Within hybrid DFT (HSE06), YbZnSn (P6₃mc) is found to have a theoretical energy band gap of 0.00 eV. As measured, it has a band gap of 0 eV (metallic, no gap).
Within hybrid DFT (HSE06), In₃PAs₂ (P3m1) is found to have a theoretical largest gap near EF of 0.664 eV and a theoretical electronic gap between occupied and empty levels of 0.664 eV. Experimentally, In3PAs2 (alloy, F-43m) has a band gap of 0.7 eV (0 K, transmission edge and photoluminescence).
A neutral In-on-P antisite (next to 4 In) in In5GaP2As4 (P3m1) (36-atom cell, from the pure elements) was studied in DFT (PBEsol) (remark: doubtful), where its E_f equals 2.23 eV.
SrGeF₆ (strontium hexafluorogermanate) (Fm3̄m) was studied in HISS, where its theoretical energy band gap equals 9.90 eV.
As substituting for O (2-fold site) in Sr3V2O8 (R-3m) (1 in 16) was studied in DFT (r2SCAN), where its cell length a equals 5.631 Å, its c-axis lattice parameter equals 21.10 Å and its per-atom volume change ΔV/V0 equals 5.675 %.
Within DFT (PBEsol), the Pd_Co defect in TiTaRuCo (Pmmm) (substituted fraction x = 1/8) is found to have a density of states N(E) averaged over approximately EF ± 0.4 eV of 0.897 states/eV per atom, a spin polarization near the Fermi level of 6.52 %, a net μ_spin per cell of 10.15 μ_B and a highest spin magnetic moment among all atomic sites of 1.277 μ_B.
Within SevenNet-l3i5 (machine-learned potential), WNi₂Cu (P4/mmm) is found to have a C44 of 115.3 GPa, a νH of 0.364, a longitudinal wave velocity of the polycrystalline aggregate of 5.383 km/s, a transverse elastic wave velocity in the polycrystal of 2.491 km/s and a Debye temperature ΘD from the average sound velocity of 361.4 K.
Within r2SCAN+D4, the Au_Mg defect (site 2 of 2) in MgS (magnesium sulfide) (Pmmn) (substituted fraction x = 1/24) is found to have a net μ_spin per cell of 1 μ_B and a highest spin magnetic moment among all atomic sites of 0.293 μ_B.